AgBaSeF (P4/nmm) | revPBE0 | computed direct band gap 2.969 eV
ZnCd6MgS8 (P-42m), under an applied pressure of 2 GPa | TM | computed direct band gap 1.617 eV
BaSrZr2O6 (P4/mmm) | HSE06@PBE | computed direct band gap 5.171 eV
Br (Fmmm) | r2SCAN+D3(BJ) | computed direct band gap 0.243 eV
Ag3Na3As2 (R-3m), [1-100] axis strained by +3.6%, remaining dimensions unchanged | PBEsol | computed direct band gap 0.429 eV
C6H6IP (P21/m) | HSE06+D3 | computed direct band gap 3.843 eV
CClF3 (Cmc21), under an applied pressure of 3 GPa | M06 | computed direct band gap 9.159 eV
SrB2PtO6 (R-3), ε_biax = -3.6% in the (0001) plane | Hartree-Fock | computed direct band gap 13.88 eV
NaNbWO6 (P-421m), +1% biaxial strain in the (001) plane | evGW0@r2SCAN | computed direct band gap 4.178 eV
ZnNa4As2 (R-3m) | HSE06 | computed direct band gap 1.359 eV
Al2HfF8 (C2/m) | HSE06 | computed direct band gap 3.925 eV | orientationally averaged effective hole mass (harmonic average) 2.065 mₑ
SnAl4SiTe2 (I-4), ε_biax = +2% in the (001) plane | TASK | computed direct band gap 1.772 eV
C18H16N2O4 (P-1), at 4.5 GPa | PBEsol+D3(BJ) | computed direct band gap 2.347 eV
calcite-type ZnCO3 | vdW-DF2 | computed direct band gap 4.370 eV
Sn4H8N2S2 (C2/c) | r2SCAN+rVV10 | computed direct band gap 1.954 eV
Ne (Fm-3m) | rVV10 | computed direct band gap 11.62 eV [experiment: Ne (Fm-3m): band gap 21.58 eV (at an unstated temperature, by optical transmission, on a film)]
BiSb3S2Se2Te2 (Pm), -1.2% uniaxial strain along [100] | HSE06+D3 | computed direct band gap 0.713 eV | E(ε) − E(0) 0.823 meV atom⁻¹ | uniaxial tensile stress (negative in compression) -0.752 GPa
PtS2 (P63mc) | MVS | computed direct band gap 1.618 eV
Ag2BaSiO3Se (Cmm2), ε_biax = +2% in the (100) plane | MS-B86bl | computed direct band gap 0.628 eV
tetragonal GeS2 (I-42d) | SOGGA | computed direct band gap 2.690 eV
pseudobrookite-type TiSc2O5, +2.4% equibiaxial strain in (001), other strain components zero | HSE06 | computed direct band gap 4.816 eV
stannite ZnCu2SiTe4, ε_biax = +2.4% in the (001) plane | PBEsol+U | computed direct band gap 0.357 eV [experiment: unstrained ZnCu2SiTe4 (tetragonal, I-42m): band gap 1.47 eV]
Zn3MgSTe3 (Amm2) | HSE06 | computed direct band gap 1.406 eV | orientationally averaged effective hole mass (harmonic average) 0.327 mₑ
Al3Ga3In2As8 (P3m1), P3m1 chemical order, 30% hetero-pairs | HSE12s | computed direct band gap 1.015 eV